DFT results

Compound & Symmetry & System & measured & Functional & Calculated electronic band gap [eV] \\
\hline
WSSe & P-3m1 & nanosheet, 5-layer & WSSe (P3m1): optical gap = 1.84 eV (film, 1 layer, photoluminescence band centre) & optB88-vdW & 0.2 \\